According to DFT (PBEsol), YIn₄N₅ (C2/m) has a volume of 13 Å³ per atom. According to DFT (PBEsol), MoO2 (Fd-3m) (remark: doubtful: two programs disagree under PBEsol) has a calculated band gap of 0.0 eV. At the DFT (PBE) level, TlScTe₂ (R3̄m) (remark: doubtful: the gap is so narrow that the bands may be crossed or inverted) shows a calculated smallest direct gap of 0.488 eV. At the DFT (r2SCAN) level, NbWTi₂O₈ (Pm) shows an energy of formation of -2.8 eV per atom. At the SevenNet-0 (machine-learned potential) level, IrPd3GeSi3 (Pm) shows a volume of 15 Å³ per atom. According to MACE-MPA-0 (machine-learned potential), PbTiO3 (R3m) has a volume of 13 Å³ per atom. Experimentally, PbTiO3 (P4mm) has a volume of 12.67 Å³/atom (158 K, diffraction). According to PBE0, AgCrSe₂ (R3m) has a net moment of 0.8 μB per atom. In the lab, AgCrSe2 (R3m) shows a saturation moment per atom of 0.7 μB (hexagonal delafossite-type, polar R3m, single crystal, in a saturating field, pulsed-field magnetization). According to DFT (r2SCAN), KScSiO4 (P63) has a hole mass (harmonic mean over directions) of 2.751 m_e. According to DFT (r2SCAN), a sheet of Sn2GeZnO4 has a calculated band gap of 2.8 eV. At the PET-OMAD-S (machine-learned potential) level, a two-dimensional structure of C (uniaxially strained in-plane by +2%, normal to a shortest lattice vector) shows an energy relative to the unstrained cell of 10.63 meV/atom and a uniaxial stress, positive in tension of 6.439 N/m. According to EAM (force field), Nb (+0.75% equibiaxial strain in (001)) has an energy relative to the unstrained cell of 1.362 meV/atom and a mean in-plane stress, positive in tension of 1.569 GPa. At the DFT (PBEsol) level, HfZrO₄ (Pc) (16 GPa) (remark: doubtful) shows a mean electron mass of 0.88 electron masses.